DFT results

PET-OMat-S (machine-learned potential) predicts that NiFe7B4 [Amm2] has a mean atomic volume of 9 Å^3/atom. PET-OMat-S (machine-learned potential) predicts that Ga6AlN3As4 [R3m] has a bulk modulus B0 of 78 GPa. HSE predicts that PbCdSSe [R3m] (-0.8% biaxial strain in the (0001) plane) has a calculated energy gap of 1.0 eV. Experiment gives unstrained SiO2 (rutile (stishovite), P42/mnm) a highest zone-centre phonon of 967 cm⁻¹ (Raman scattering). non-SCC DFTB (tight binding) predicts that silicon(IV) oxide (SiO2) [Fd-3m] (+1% biaxial strain in the (111) plane) (remark: without LO-TO splitting) has a top zone-centre optical mode of 1258 cm-1. revTPSS gives Li4CdGeO4 [C2/m] a calculated energy gap of 0.0 eV. GGA-PBE gives KTaO3 [Pm-3m] (-3% uniaxial strain along [111]) (remark: doubtful) a hole eff. mass (directional harmonic avg.) of 1.545 m0. PW91 gives HfBaH6 [R-3m] an electronic density of states near the Fermi level (within about 0.2 eV) of 0.077 states/eV per atom. PET-MAD-S 1.6 (machine-learned potential) gives SnTl2GeCl6 [P4/mmm] a lowest zone-center optical phonon frequency (negative if imaginary) of -134.7 cm-1. GGA-PBEsol gives Sn2SeTe [R-3m] (at 6 GPa) a lowest zone-center optical phonon frequency (negative if imaginary) of 83.71 cm-1. GGA-PBE gives BiCd2Cl [R3m] (remark: doubtful) a c-axis lattice parameter of 21.24 angstrom. GGA-PBEsol gives Sr4P3 [I-43d] a calculated energy gap of 0.0 eV. DFT-LDA predicts that HfTi2CrN4 [P2/m] has a mean atomic volume of 9 Å^3/atom. DFT-LDA gives NiTi7Si8 [Pm] (+1.2% biaxial strain in the (001) plane) an electronic density of states near the Fermi level (within about 0.4 eV) of 0.621 states/eV per atom. r2SCAN+D3(BJ) predicts that In4Te2SeS [P3m1] has an electron band mass of 0.09 m0. GGA-PBEsol predicts that aluminium diboride (AlB2) [P6/mmm] has a mean atomic volume of 8 Å^3/atom. GGA-PBEsol gives Pt2GeSi [P21/m] an electronic density of states near the Fermi level (within about 0.2 eV) of 0.244 states/eV per atom. r²SCAN gives InSc2YN4 [I4/mmm] (+2.25% shear strain between [110] and [001]) a lowest zone-center optical phonon frequency (negative if imaginary) of 140.5 cm-1. r²SCAN predicts that AlInN2 [P4/mmm] has a lowest zone-center optical phonon frequency (negative if imaginary) of -146.0 cm-1. PBEsol0 predicts that a nanosheet of Bi4SeS5 has a calculated energy gap of 2.4 eV. GFN1-xTB (tight binding) gives AlB3N3P [Imm2] a calculated energy gap of 1.6 eV. GLLB-SC predicts that BC2P [P2221] (-3.6% uniaxial strain along [100]) has a calculated lowest direct band-gap energy E_dir of 1.181 eV. SCAN gives Pb3HgVP4 [P-43m] (remark: doubtful) an electronic density of states near the Fermi level (within about 0.2 eV) of 0.432 states/eV per atom. GGA-PBEsol gives Mn2NdSi2 [I4/mmm] (+2.25% uniaxial strain along [110]) a calculated energy gap of 0.0 eV. PBE+D3(BJ) gives SnZrHfSe6 [P3m1] (-1% biaxial strain in the (0001) plane) a strain-induced change in total energy of 2.177 meV per atom and an average in-plane normal stress (+ tensile, − compressive) of -1.397 GPa.